First-principles data

| Compound | Symmetry | Case | Method | Remark | Theoretical E_g [eV] | experiment |
|---|---|---|---|---|---|---|
| orthorhombic TiHfPbSrO₆ | Pmmm, No. 47 | (001)-plane biaxial strain: -1.5% | DFT-PBEsol | - | 2.25 | - |
| rhombohedral Cs₂GeCl₃I₃ | R3m, No. 160 | under uniaxial strain of -0.75% in the [0001] direction | DFT-PBE | - | 0.47 | - |
| orthorhombic WMg | Cmmm, No. 65 | - | DFT (LDA) | - | 0.00 | - |
| ZrGa2-type Al₂Ti | - | under uniaxial strain of +2.4% in the [100] direction | DFT-PBE | - | 0.00 | - |
| M'-TaYO₄ | - | at 10 gigapascals | HSE06@PBE | - | 5.92 | TaYO4 (P2/c): optical gap = 5.1 eV (at an unstated temperature, from absorption and luminescence, on a powder) |
| triclinic ordered Sn₀.₂₅Ge₀.₂₅Si₀.₅O₂ | P1, No. 1 | under uniaxial strain of +1.6% in the [001] direction, other dimensions fixed | DFT-PBE | - | 2.88 | - |
| CdZnSeTe | Pm | - | HSE06@PBE | - | 0.92 | - |
| rhombohedral Na₆PBi | R3̄m, No. 166 | (0001)-plane biaxial strain: +2.4% | mBJ | - | 1.10 | - |
| trigonal MoTiGe | P3m1, No. 156 | - | TPSS | - | 0.00 | - |
| orthorhombic Al₂InP₃ | Pmm2, No. 25 | (010)-plane biaxial strain: -3.6% | HSE06@PBE | - | 1.65 | - |
| tetragonal Ta₂Se₈I | I422, No. 97 | (001)-plane biaxial strain: +1.6% | DFT-r2SCAN | - | 0.00 | unstrained Ta2Se8I (I422): band gap = 0.26 eV (Peierls (CDW) gap 2Δ, below the Peierls transition, resistivity) |
| cuprite (Cu₂O) | - | - | MS2 | - | 0.72 | band gap = 2.17 eV (cuprite) |
| cubic SnZnAc₂ | Fm3̄m, No. 225 | - | DFT (LDA) | - | 0.00 | - |
| cubic ordered In₀.₇₅Ga₀.₂₅P | P4̄3m, No. 215 | - | HSE06@PBE | - | 1.29 | In0.75Ga0.25P (P63mc): band gap = 1.6 eV (nanostructure, 10 K, photoluminescence assigned to band-to-band emission) |
| tetragonal ZrSiO₄ | P4/nbm, No. 125 | [100]–[001] shear strain: +1.5% | rSCAN | - | 3.86 | unstrained ZrSiO4 (amorphous): band gap = 6.0 eV |
| HfPtS4 | P2/m | -2.4% biaxial strain in the (100) plane | PBE0@PBE | - | 1.76 | - |
| trigonal ordered HfS₀.₅Se₁.₅ | P3m1, No. 156 | ε_biax = -1.5% in the (0001) plane, all other strains zero | DFT (LDA) | - | 0.00 | unstrained HfS0.5Se1.5 (alloy, P-3m1): band gap = 1.35 eV (300 K, optical absorption edge) |
| monoclinic ordered Hf₀.₇₅Zr₀.₂₅S₁.₅Se₀.₅ | Pm, No. 6 | (001)-plane biaxial strain: +3% | optB86b-vdW | - | 0.67 | - |
| rhombohedral YNaS₂ | R3̄m, No. 166 | - | DFT-r2SCAN | - | 2.68 | YNaS2 (R-3m): band gap = 4.01 eV (doped, band edge in photoluminescence excitation) |
| MoO₃ | - | two-dimensional crystal, in-plane uniaxial ε = -0.5%, ⊥ shortest lattice translation | HSE03 | - | 2.76 | - |
| orthorhombic AuCoVY | Amm2, No. 38 | - | rSCAN | - | 0.00 | - |
| Ba2TiVS6 | P-3m1 | +0.75% biaxial strain in the (11-20) plane | DFT-PBEsol | - | 0.00 | - |
| γ-FeNaO₂ | - | initialized in the P41212 phase | DFT-HSE06 | not the ground state | 3.04 | - |
| alpha-GeSe | Pnma | - | GW (G0W0 from PBEsol) | - | 0.86 | band gap = 1.16 eV (orthorhombic) |